We ran HSE06 on GeS (space group R3m) and found that its calculated E_g is 0.95 eV. When GeS (Pnma) is measured, the band gap is 1.59 eV (single crystal, room-temperature absorption). When the (112̄0) facet of indium gallium aluminum arsenide (In₂GaAl₂As₅) (space group R3m) (film thickness 8.3 Å) is calculated with LDA (remark: doubtful: it includes the strain energy of another functional's geometry), the surface formation energy is 0.73 J/m^2. We ran PBE on the (112̄0) facet of In₃PAsSb (space group P3m1) (film thickness 4.4 Å) (remark: doubtful: it includes the strain energy of another functional's geometry) and found that its surface formation energy is 0.31 J/m^2. When thallium aluminum fluoride (TlAlF₄) (space group P4/mmm) is calculated with HSE06, the calculated E_g is 5.43 eV. We ran PBEsol on WMo2 (space group I4/mmm) and found that its volume per atom is 15.4 Å3/atom. We ran MACE-MPA-0+D3(BJ) (machine-learned potential) on ordered InTe₀.₅Se₀.₅ (space group P6₃mc) and found that its lowest optical phonon frequency at Γ (imaginary shown as negative) is 13.63 1/cm. We ran HSE06@PBE on a substitutional nitrogen impurity at the oxygen site (NO) in t-ZrO₂ (12.5% N doping) and found that its calculated HOMO-LUMO gap is 2.059 eV, its net spin magnetisation per cell is 1 μ_B and its maximum local spin moment is 0.270 μ_B. We ran r2SCAN on a substitutional aluminum impurity at the silicon site (AlSi) (site 5 of 5) in SiC (space group Cm) (sublattice concentration 1/15) and found that its mean density of states in a window of roughly ±0.4 eV centred on E_F is 0.055 states/eV per atom. When the (110) facet of NaCl-type BaSe (film thickness 14.1 Å) is calculated with r2SCAN, the conduction band minimum below the vacuum level is 1.98 eV. As measured, BaSe (cubic, Fm-3m) has an electron affinity of 0.95 eV (298 K). We ran r2SCAN+D3(BJ) on a neutral oxygen vacancy (VO) (site 1 of 6) in copper zinc oxide (CuZnO₂) (space group P3m1) (48-atom supercell) and found that its mean density of states in a window of roughly ±0.4 eV centred on E_F is 0.564 states/eV per atom. When the (100) facet of indium aluminum antimonide (In₂AlSb₃) (space group I4̄m2) (film thickness 9.1 Å) is calculated with PBEsol, the conduction band minimum below the vacuum level is 3.97 eV. We ran HSE06@PBE on the (100) facet of Si₂CN₄ (space group Aea2) (film thickness 13.8 Å) and found that its calculated E_g is 5.16 eV. When YNiRh₄ intermetallic (space group Cmmm) is calculated with SevenNet-l3i5 (machine-learned potential) (remark: doubtful: the cell and its end members may not have kept one structure), the YNi₅–YRh₅ mixing energy (P6/mmm endmembers as reference) is -21.02 meV atom⁻¹. When a sheet of α-PbO (space group P4/nmm) (3 layers) is calculated with PBEsol, the conduction band minimum below the vacuum level is 2.58 eV. We ran r2SCAN on a substitutional manganese impurity at the magnesium site (MnMg) (next to 4 In and 8 Mg) in Mg₆AgIn intermetallic (space group P4/mmm) (sublattice concentration 1/24) and found that its mean density of states in a window of roughly ±0.4 eV centred on E_F is 0.388 states/eV per atom, its spin polarization ratio near the Fermi energy is -4.24 %, its net spin magnetisation per cell is 4.114 μ_B and its maximum local spin moment is 4.205 μ_B. We ran r2SCAN on the (100) facet of ordered Al₀.₅Ga₀.₅N (space group P4̄m2) (film thickness 14.1 Å) and found that its surface formation energy is 2.26 J/m^2. When the (112̄0) facet of CuPt-ordered InP₀.₅As₀.₅ (film thickness 6.3 Å) is calculated with PBE0@PBE, the VBM depth below vacuum is 5.72 eV. We ran SevenNet-0 (machine-learned potential) on neutral copper at an interstitial site (Cuᵢ) in Hg₃Zn₂SeTe₄ (space group Cm) (30-atom simulation cell, with respect to the elemental phases) and found that its energy of formation is 0.84 eV. When CsKAg2O2 (space group Immm) is calculated with AM05 (remark: doubtful), the hole conductivity effective mass (directional harmonic mean) is 3.165 m_0. We ran PBEsol on B substituting for Si in CuGa2SiN4 (space group P-6m2) (1 in 4) and found that its unit-cell edge length a is 3.172 angstrom, its c-axis length is 9.441 angstrom, its average distance from the dopant site to its 5 nearest neighbors is 2.056 angstrom and its relative variation of the volume per atom is -0.088 %. When a substitutional phosphorus impurity at the sulfur site (PS) in CoSbS (space group P2₁3) (sublattice concentration 1/16) is calculated with PBEsol, the unit-cell edge length a is 5.755 angstrom, the average distance from the dopant site to its 4 nearest neighbors is 2.341 angstrom and the relative variation of the volume per atom is -0.083 %. We ran r2SCAN on InSn3 (space group Fm-3m) (remark: doubtful: the k-mesh, or the interpolation on it, may be too coarse) and found that its E_form is 0.20 eV/atom. We ran PBEsol on the (11-20) surface of Ga2Al3PSb4 (space group R3m) (6.4 Å film) and found that its surface formation energy is 0.62 J/m^2. When a two-dimensional structure of hafnium tin selenide (Hf₃SnSe₈) is calculated with PBE (remark: doubtful: it includes the strain energy of another functional's geometry), the ΔE_mix vs. isostructural 2D SnSe₂ and 2D HfSe₂ is 35.54 meV atom⁻¹. We ran PBE on TiSiCO6 (space group P2) and found that its electron effective mass is 2.57 m_0. We ran LDA on MnFe3Co2Ni10 (space group Pmm2) (far pair) and found that its mean density of states in a window of roughly ±0.4 eV centred on E_F is 1.059 states/eV per atom, its spin polarization ratio near the Fermi energy is -24.85 %, its net spin magnetisation per cell is 19.48 μ_B and its maximum local spin moment is 2.734 μ_B. We ran HSE06 on the (100) surface of matlockite (PbFCl) (space group P4/nmm) (6.1 Å film) and found that its calculated E_g is 4.36 eV. Experiment gives bulk PbFCl (P4/nmm) a band gap of 5.2 eV (single crystal, reflection spectroscopy). When the (110) facet of tin titanium oxide (SnTiO₄) (space group I4₁md) (film thickness 7.1 Å) is calculated with rVV10 (remark: doubtful: it includes the strain energy of another functional's geometry), the surface formation energy is 1.19 J/m^2. When Ge substituting for Ta in Ba2RuTaO6 (space group Fm-3m) (1 in 4) is calculated with PBEsol, the substitution energy E_sub is 5.64 eV. When a neutral nitrogen vacancy (VN) (next to 3 Hf and 3 Ti) in hafnium titanium nitride (HfTi₂N₃) (space group P3̄m1) (24-atom simulation cell, with respect to the elemental phases) is calculated with r2SCAN, the energy of formation is 3.35 eV. When the (100) facet of tin cadmium telluride (SnCd₂Te₃) (space group I4/mmm) (film thickness 4.4 Å) is calculated with PET-OMat-S (machine-learned potential), the surface formation energy is 0.11 J/m^2. We ran PBEsol on LaSc2BiO6 (space group R3) and found that its bulk modulus B_0 is 127 GPa.